DFT results

O4 Te1 Zn1 (P2/c, No. 13) (at 4 GPa) was studied in HSE06, where its length of lattice vector a equals 4.670 Å, its b equals 5.613 Å, its lattice parameter c equals 5.003 Å, its crystallographic density D_x equals 6.524 g/cm3, its mean nearest-neighbour distance equals 1.900 Å and its d_min(Zn–first shell) equals 1.997 Å. Within HSE06, ordered Ga0.5Al0.5P0.5Sb0.5 (I212121, No. 24) is found to have a length of lattice vector a of 5.799 Å, a b of 5.800 Å, a lattice parameter c of 11.66 Å, a crystallographic density D_x of 4.225 g/cm3 and a mean nearest-neighbour distance of 2.471 Å. Within r²SCAN, Zr2SiGeO8 (I-4m2) is found to have a length of lattice vector a of 6.673 Å, a lattice parameter c of 6.128 Å, a crystallographic density D_x of 5.003 g/cm3, a mean nearest-neighbour distance of 1.758 Å, a d_min(Zr–first shell) of 2.105 Å and a longest Zr bond length in the first coordination shell of 2.326 Å. In the lab, ScPd (Pm-3m) shows a = 3.282 Å (CsCl type). Within PBEsol, CsCl-type ScPd is found to have a length of lattice vector a of 3.267 Å, a crystallographic density D_x of 7.212 g/cm3 and a mean nearest-neighbour distance of 2.829 Å. Sc2Rh4Cu2B (I4/mmm) was studied in r²SCAN, where its length of lattice vector a equals 5.715 Å, its lattice parameter c equals 7.492 Å, its crystallographic density D_x equals 8.678 g/cm3 and its mean nearest-neighbour distance equals 2.196 Å. Measurements on Mg2C3 (C2/m) find a = 4.831, b = 4.7 Å (synchrotron powder X-ray diffraction, on the paper's own axes) and a density of 2.58 g/cm³ (β, monoclinic). Within PBEsol, dimagnesium tricarbide (C2/m, No. 12) is found to have a length of lattice vector a of 4.798 Å, a b of 4.655 Å, a lattice parameter c of 4.978 Å, a crystallographic density D_x of 2.607 g/cm3, a mean nearest-neighbour distance of 1.690 Å and a conventional unit cell angle β of 104.0 degrees. Cu1 Ni2 Pt2 Ru3 (Fmmm, No. 69) (+2% biaxial strain in the (001) plane) was studied in PBEsol, where its length of lattice vector a equals 7.446 Å, its b equals 7.528 Å, its lattice parameter c equals 7.482 Å, its crystallographic density D_x equals 13.85 g/cm3, its mean nearest-neighbour distance equals 2.639 Å and its d_min(Ru–first shell) equals 2.639 Å. As measured, PtGe (Pnma) has a = 5.732, b = 3.701, c = 6.088 Å (diffraction, on the paper's own axes). Within r²SCAN, MnP-type platinum monogermanide (Pnma, No. 62) is found to have a length of lattice vector a of 5.769 Å, a b of 3.710 Å, a lattice parameter c of 6.137 Å, a crystallographic density D_x of 13.54 g/cm3, a mean nearest-neighbour distance of 2.481 Å and a Pt–neighbour distance averaged over the 10 closest atoms of 2.751 Å. Within r²SCAN, Ag1 La2 Rh2 (P2/m, No. 10) (-2.4% biaxial strain in the (001) plane) is found to have a length of lattice vector a of 3.929 Å, a b of 3.787 Å, a lattice parameter c of 7.960 Å, a crystallographic density D_x of 8.553 g/cm3, a mean nearest-neighbour distance of 2.788 Å and a d_min(La–first shell) of 2.795 Å. Experimentally, CuInSe2 (chalcopyrite, I-42d) has a density of 5.77 g/cm³. copper indium selenide (P3m1, No. 156) was studied in r²SCAN, where its length of lattice vector a equals 4.097 Å, its lattice parameter c equals 6.774 Å, its crystallographic density D_x equals 5.671 g/cm3 and its mean nearest-neighbour distance equals 2.471 Å. AuSnSb (P3m1) (at 1.5 GPa) was studied in r²SCAN, where its length of lattice vector a equals 4.083 Å, its lattice parameter c equals 5.058 Å, its crystallographic density D_x equals 9.945 g/cm3, its mean nearest-neighbour distance equals 2.787 Å, its d_min(Sb–first shell) equals 2.782 Å and its longest Sb bond length in the first coordination shell equals 2.782 Å. Measurements on CO2 (dry ice, Pa-3) at ambient pressure find a density of 1.563 g/cm³. Measurements on CO2 (dry ice, cubic, Pa-3) at ambient pressure find a = 5.624 Å (150 K). Within HSE06+D3, CO2 (Pa-3) (at 4 GPa) is found to have a length of lattice vector a of 5.229 Å, a crystallographic density D_x of 2.045 g/cm3, a mean nearest-neighbour distance of 1.159 Å, a d_min(C–first shell) of 1.159 Å, a longest C bond length in the first coordination shell of 1.159 Å and a volume change of -21.29 %. scandium orthoniobate (C2/m, No. 12) (+0.8% biaxial strain in the (001) plane) was studied in HSE06, where its length of lattice vector a equals 12.95 Å, its b equals 3.921 Å, its lattice parameter c equals 6.804 Å, its crystallographic density D_x equals 4.062 g/cm3, its mean nearest-neighbour distance equals 1.927 Å and its d_min(Nb–first shell) equals 1.790 Å. Within r²SCAN, BaTiNb2O8 (P-3m1) (-3% uniaxial strain along [11-20]) is found to have a length of lattice vector a of 5.801 Å, a lattice parameter c of 7.089 Å, a crystallographic density D_x of 4.108 g/cm3, a mean nearest-neighbour distance of 1.918 Å, a d_min(Ti–first shell) of 1.935 Å and a longest Ti bond length in the first coordination shell of 1.949 Å. Mg5 S2 Se2 Te2 Zn1 (P1, No. 1) was studied in HSE06, where its length of lattice vector a equals 7.282 Å, its b equals 7.283 Å, its lattice parameter c equals 7.340 Å, its crystallographic density D_x equals 3.450 g/cm3 and its mean nearest-neighbour distance equals 2.505 Å. Within r²SCAN, Al1 Ga2 La1 Pt1 (Imm2, No. 44) is found to have a length of lattice vector a of 4.292 Å, a b of 4.362 Å, a lattice parameter c of 10.71 Å, a crystallographic density D_x of 8.290 g/cm3 and a mean nearest-neighbour distance of 2.634 Å. Experiment gives In1 S3 Sb1 (Pnma) a = 9.3, b = 3.816, c = 13.348 Å (cell quoted from ICSD 300207, on the paper's own axes). Within r²SCAN, In1 S3 Sb1 (Pnma, No. 62) is found to have a length of lattice vector a of 9.415 Å, a b of 3.839 Å, a lattice parameter c of 13.58 Å, a crystallographic density D_x of 4.502 g/cm3, a mean nearest-neighbour distance of 2.537 Å and a Sb–neighbour distance averaged over the 3 closest atoms of 2.542 Å. Within r²SCAN, wurtsalt ZnZrN2 (+3% biaxial strain in the (0001) plane) is found to have a length of lattice vector a of 3.379 Å, a lattice parameter c of 5.201 Å, a crystallographic density D_x of 5.960 g/cm3, a mean nearest-neighbour distance of 2.059 Å, a d_min(Zr–first shell) of 2.160 Å and a longest Zr bond length in the first coordination shell of 2.370 Å. Within r²SCAN, Cu2 Se1 Sn1 Te3 Zn1 (Cm, No. 8) (+2% biaxial strain in the (001) plane) is found to have a length of lattice vector a of 8.659 Å, a b of 8.700 Å, a lattice parameter c of 7.285 Å, a crystallographic density D_x of 5.805 g/cm3, a mean nearest-neighbour distance of 2.528 Å and a d_min(Se–first shell) of 2.441 Å. Within r²SCAN, Rh3 Ru5 (Amm2, No. 38) is found to have a length of lattice vector a of 4.280 Å, a b of 5.405 Å, a lattice parameter c of 9.380 Å, a crystallographic density D_x of 12.46 g/cm3 and a mean nearest-neighbour distance of 2.643 Å. Within r²SCAN+D3(BJ), NbS2F2 (P-1) (at 2 GPa) is found to have a length of lattice vector a of 5.243 Å, a b of 5.820 Å, a lattice parameter c of 6.517 Å, a crystallographic density D_x of 4.115 g/cm3, a mean nearest-neighbour distance of 2.070 Å and a d_min(Nb–first shell) of 2.106 Å. Within HSE06, Ca2 Pb1 Se3 Sr1 Te1 (Pm, No. 6) is found to have a length of lattice vector a of 7.582 Å, a b of 4.373 Å, a lattice parameter c of 7.618 Å, a crystallographic density D_x of 5.151 g/cm3, a mean nearest-neighbour distance of 3.039 Å and a conventional unit cell angle β of 109.3 degrees. As measured, unstrained CdS (zincblende, F-43m) has a = 5.838 Å. As measured, unstrained CdS (β, zincblende, F-43m) has a density of 4.87 g/cm³. Within r²SCAN, zinc-blende CdS (F-43m) (+1.6% uniaxial strain along [111]) is found to have a length of lattice vector a of 5.890 Å, a crystallographic density D_x of 4.698 g/cm3, a mean nearest-neighbour distance of 2.549 Å, a d_min(S–first shell) of 2.549 Å, a longest S bond length in the first coordination shell of 2.555 Å and a mean transverse normal strain of -0.497 %. Within r²SCAN+rVV10, ordered GeS0.5Te0.5 (R3m, No. 160) (at 2 GPa) is found to have a length of lattice vector a of 3.949 Å, a lattice parameter c of 20.05 Å, a crystallographic density D_x of 5.612 g/cm3 and a mean nearest-neighbour distance of 2.666 Å.